First-principles data

hexagonal ordered Ta0.5Nb0.5N in P-6m2, No. 187, ordered, space group P-6m2, 25% unlike pairs by DFT (PBEsol) => heat of formation -1.32 eV per atom
SnPt3SSe7 in P3m1 by PBE+D3(BJ) => V/N 20.9 Å^3/atom
orthorhombic Ba3TaTi2O9 in Cmmm, No. 65, +1% uniaxial strain parallel to [001] by DFT (PBEsol) => density of states within about 0.4 eV of the Fermi energy 0.190 states/eV per atom, total energy per atom referenced to zero strain 1.103 meV/atom, uniaxial stress (+ tensile, − compressive) 2.733 GPa
tetragonal AlPO4 in I-4, No. 82 by MACE-MPA-0 (machine-learned potential) => heat of formation -2.84 eV per atom; vs experiment: AlPO4 (α, berlinite): formation enthalpy -1733.8 kJ/mol (298.15 K)
LiWO2 in R-3m by DFT-LDA => total DOS at the Fermi energy 0.191 states/eV per atom
Sc2CS in P3m1 by PBE0 => calculated electronic band gap 2.79 eV
cubic La2RuAlO6 in Fm-3m, No. 225 by DFT (PBEsol) (remark: doubtful) => heat of formation -2.78 eV per atom
α-NaOH in Cmcm, No. 63, 6 GPa by GW (G0W0 from PBE) => calculated electronic band gap 6.76 eV
hexagonal InScO3 in P6_3/mmc, No. 194 by PW91 => calculated electronic band gap 2.22 eV
body-centered cubic Na by PET-OMat-S (machine-learned potential) => V/N 36.9 Å^3/atom; vs experiment: volume 37.71 Å³/atom (5 K, diffraction)
hexagonal NbN in P6_3mc, No. 186 by DFT (PBE) => density of states within about 0.2 eV of the Fermi energy 0.300 states/eV per atom, average v_F 3.247 10⁵ m/s, energy relative to the WC-type phase 380.7 meV/atom
hexagonal Zr6BSnSi in P-6, No. 174 by PET-OMat-S (machine-learned potential) => G_H 57.60 GPa, Young's modulus (Voigt–Reuss–Hill average) 148.4 GPa, single-crystal elastic constant C11 184.6 GPa, single-crystal elastic constant C12 74.21 GPa, single-crystal elastic constant C13 90.37 GPa, single-crystal elastic constant C33 171.2 GPa
HfZrS2Se2, sheet, +3% biaxial strain in its plane by HSE06@PBE (remark: doubtful) => IP 6.59 eV
trigonal WRe3S2Se6 in P3m1, No. 156 by rVV10 => V/N 20.3 Å^3/atom
monoclinic In2GaYN4 in Pm, No. 6, -1% uniaxial strain parallel to [001] by DFT-LDA => calculated electronic band gap 0.62 eV
ZnNSe3 in C2/m by PBE+D3(BJ) => density of states within about 0.2 eV of the Fermi energy 0.243 states/eV per atom
Te8Se in C2 by DFT (PBEsol) => V/N 31.1 Å^3/atom
epsilon-HfH2 in I4/mmm, No. 139 by DFT-LDA => Debye temperature (elastic) 289.2 K
orthorhombic GeO2 in C222_1, No. 20, (001) plane strained biaxially by +2%, remaining dimensions unchanged by DFT (PBEsol) => electron effective mass m* 0.49 m₀
SnS2 in Fd-3m, +0.5% biaxial strain in the (001) plane by DFT (PBE) => lowest zone-center optical phonon frequency (negative if imaginary) 59.56 cm-1
Ta6AlSnC4 in P-6m2 by LAK (remark: doubtful: it includes the strain energy of another functional's geometry) => heat of formation -0.51 eV per atom
tetragonal HfZr2TiO8 in P-4m2, No. 115, 16 GPa by r2SCAN meta-GGA => V/N 10.1 Å^3/atom
rhombohedral TiRuO3 in R-3, No. 148 by revTPSS (remark: doubtful: the gap is so narrow that the bands may be inverted) => electron effective mass m* 1.03 m₀
tetragonal Pb3SnO4 in I4mm, No. 107 by SevenNet-l3i5 (machine-learned potential) (remark: doubtful: it includes the strain energy of another functional's geometry) => heat of formation -1.18 eV per atom